Calculated properties

r²SCAN gives SnCSi₄ (P2/c, No. 13) (remark: doubtful: it includes the strain energy of another functional's geometry) an excess enthalpy over a mechanical mixture of I41/amd SnSi₂ and I41/amd CSi₂ of 122.2 meV atom⁻¹.
PBEsol predicts that a neutral vacant Ge site in GeSi₂N₄ (Cc, No. 9) (simulation box of 28 atoms) has an average outward displacement of the defect's nearest neighbors of 0.016 Å and a maximum host-atom displacement Δr_max of 0.104 Å.
r²SCAN gives the (110) surface of Si₂CGe (Pmn2₁, No. 31) (film 12.7 angstroms in thickness) (remark: doubtful: it includes the strain energy of another functional's geometry) a surface energy γ of 1.71 J/m^2.
LDA predicts that a neutral vacant As site (next to 3 Ga and 1 In) in In₃Ga₂P₃As₂ (Cm, No. 8) (30-atom cell, chemical potentials of the pure elements) (remark: doubtful: it includes the strain energy of another functional's geometry) has a formation energy E_f of 3.31 eV.
PBE predicts that substitutional In on the Ta site (site 1 of 2) in tantalum nitride (P6₃/mmc, No. 194) (1/16 substitution) has a DOS near E_F (about ±0.4 eV) of 0.242 states/eV per atom.
LDA predicts that a sheet of ordered Hf₀.₇₅Ti₀.₂₅S₂ (P-3m1, No. 164) (layer count 1) has a calculated band gap E_g of 0.56 eV.
PBEsol predicts that Ti₂WVO₈ (Cm, No. 8) has an E_f of -2.62 eV per atom.
PBE predicts that the (110) surface of Hf2RuNi (P4/mmm) (9.1 Å film) has a mean distance to the closest neighbouring atom of 2.639 Å, an extent of the slab's atomic coordinates along the surface normal of 6.946 Å and a minimum interatomic distance of 2.590 Å.
PBE gives GaAlPSb (R3m, No. 160) (remark: without LO-TO splitting) an ω_max(Γ) of 362 cm-1.
HSE06@PBE predicts that a neutral O vacancy in CsAlO2 (Fd-3m) (32-atom cell) has a calculated largest energy gap near the Fermi level of 4.189 eV and a calculated HOMO-LUMO energy gap ΔE_HL of 4.189 eV.
LDA gives substitutional Sb on the Zr site in Zr₂GeSiO₈ (P-4m2, No. 115) (1/4 substitution) a substitution energy E_sub of 8.30 eV.
PBEsol predicts that substitutional In on the Si site (5-fold site) in LaPt₂Si₂ (Cmme, No. 67) (1/12 substitution) has a substitution energy E_sub of 0.99 eV.
HSE06 predicts that a neutral vacant Ti site in tetragonal perovskite lead titanate (simulation box of 30 atoms) has a calculated largest energy gap near the Fermi level of 1.971 eV and a calculated HOMO-LUMO energy gap ΔE_HL of 0.412 eV.
PBE predicts that the (100) surface of Hf₃Zr₂TiN₆ (C2/m, No. 12) (film 4.7 angstroms in thickness) has a workfunction of 3.25 eV.
When undoped SiC (4H, P63mc) is measured, the band gap is 3.2 eV (scanning tunnelling spectroscopy). GFN1-xTB (tight binding) gives substitutional In on the Si site (site 1 of 2) in 4H-silicon carbide (P6₃mc, No. 186) (+1% biaxial strain in the (0001) plane, 1/16 doping) a calculated largest energy gap near the Fermi level of 1.956 eV and a calculated HOMO-LUMO energy gap ΔE_HL of 0.000 eV.
PBE predicts that a neutral vacant Ga site in FeGa₂Se₄ (P-42m, No. 111) (28-atom cell, chemical potentials of the pure elements) has a formation energy E_f of 2.40 eV.
PBEsol gives a sheet of PbHfNP (R3m, No. 160) (2 layers thick) (remark: doubtful) a workfunction of 5.19 eV.
PBE gives the (110) surface of CrTiCN (P4/mmm, No. 123) (film 4.2 angstroms in thickness) (remark: doubtful) a workfunction of 3.34 eV.
PBEsol predicts that a neutral vacant Hf site (next to 4 I and 4 Si) in Hf₂Si₂PI (P4mm, No. 99) (24-atom cell, chemical potentials of the pure elements) has a formation energy E_f of 2.02 eV.
PBEsol predicts that a neutral vacant O site (site 1 of 3) in β-lithium arsenate (32-atom cell, chemical potentials of the pure elements) has a formation energy E_f of 3.26 eV.
PBE gives ordered Hf₀.₇₅Zr₀.₂₅O₂ (I-42m, No. 121) an average ε_∞ of 5.140, a polarization-averaged long-wavelength refractive index of 2.267 and a Δn (n_e − n_o) of -0.129.
Experiment gives In (phase not stated) a work function of 4.12 eV (polycrystal or average over low-index faces). PBE gives the (0001) surface of In (R-3m) (22.7 Å film) a workfunction of 3.83 eV.
PBEsol predicts that a neutral O interstitial in Zr3MoC4 (R-3m) (32-atom cell, from the pure elements) has a formation energy E_f of 0.55 eV.
MACE-MPA-0 (machine-learned potential) gives a neutral vacant Al site in Pt₃Al (P4/mbm, No. 127) (in the platinum-rich limit, using a cell of 32 atoms) a formation energy E_f of 0.75 eV.